Calculated properties

As measured, Pd (Fm-3m) has a volume of 14.71 Å³/atom (diffraction). MEAM (force field) predicts that dhcp Pd has a mean atomic volume of 14.7 Å3/atom.

PET-MAD-S 1.6 (machine-learned potential) gives orthorhombic WNbTa2O8 (Imm2) (ε_biax = -0.8% in the (001) plane) a mean atomic volume of 11.5 Å3/atom.

vdW-DF-C09 predicts that orthorhombic SnGe2SiO8 (Imm2) (at a pressure of 8 GPa) has a directionally averaged hole effective mass (harmonic mean) of 1.329 mₑ.

RPBE gives InGa3Al2N6 (Cm) an effective mass of electrons of 0.20 mₑ.

PBE gives trigonal SnCuCeH (P-3m1) (remark: without LO-TO splitting) a highest optical phonon frequency at Γ of 1191 cm^-1.

In the lab, TlI (Cmcm) shows a band gap of 2.8 eV. r2SCAN+rVV10 gives orthorhombic TlI a calculated band gap Eg of 2.41 eV.

PBEsol gives PtMn (P4/mmm) (+2% uniaxial strain along [001]) (remark: doubtful: the run may have ended in a false, metastable or unconverged electronic or spin state) an average strain perpendicular to the loading direction of -0.718 %.

Measurements on SnO2 (phase not stated) find a density of 6950 kg/m³ (tetragonal). PBE predicts that hexagonal SnO2 (P6222) has a density of 3.592 g cm⁻³, a mean distance to the closest neighbouring atom of 1.949 Å, an a-axis length of 6.030 Å, a c-axis length of 6.637 Å and an average nearest-neighbor distance at the 4-coordinate Sn site of 1.949 Å.

LDA predicts that monoclinic AlScO3 (Cm) (remark: doubtful: the differences between the cells may be largely numerical noise or rounding) has a directionally averaged hole effective mass (harmonic mean) of 1.734 mₑ.

PBEsol predicts that VTaO4 (I41md) (+2% biaxial strain in the (001) plane, other dimensions held) has a calculated band gap Eg of 0.00 eV.

PBE gives a freestanding sheet of GaTe an effective mass of electrons of 0.27 mₑ.

GFN1-xTB (tight binding) predicts that In2GaAlN4 (P3m1) (P3m1 order with 30% unlike pairs) has an energy difference ΔE with respect to the P3m1 arrangement having 40% dissimilar-atom pairs of 2.286 meV per atom.

HSE06@PBE predicts that Sn3GeO8 (Immm) (+0.75% shear strain between [010] and [100]) has a calculated band gap Eg of 2.43 eV.

In the lab, InSb (F-43m) shows a shear modulus of 23 GPa (isotropic average), a Young's modulus of 61.9 GPa (zincblende, isotropic polycrystal average), a C11 of 67.2 GPa (single crystal, 298 K, adiabatic), a C12 of 35.9 GPa, a C44 of 30.2 GPa (ZnS type, single crystal, adiabatic) and a Poisson's ratio of 0.27 (sphalerite). PBEsol+D3(BJ) gives zinc-blende InSb (F-43m) a modulus of rigidity (Hill average) of 20.32 GPa, a VRH-averaged elastic modulus E of 53.36 GPa, an elastic constant C11 of 65.21 GPa, an elastic constant C12 of 38.74 GPa, an elastic constant C44 of 27.08 GPa and a ν_VRH of 0.313.

PET-OMat-S+D3(BJ) (machine-learned potential) predicts that monoclinic ordered In0.5Ga0.5As (Cm) (uniaxially strained by +2.4% along [010]) has an E(ε) − E(0) of 3.609 meV per atom and a uniaxial stress (tension positive) of 1.843 GPa.

PET-OMat-S (machine-learned potential) gives trigonal HfC (P3m1) (remark: without LO-TO splitting) a highest optical phonon frequency at Γ of 945 cm^-1.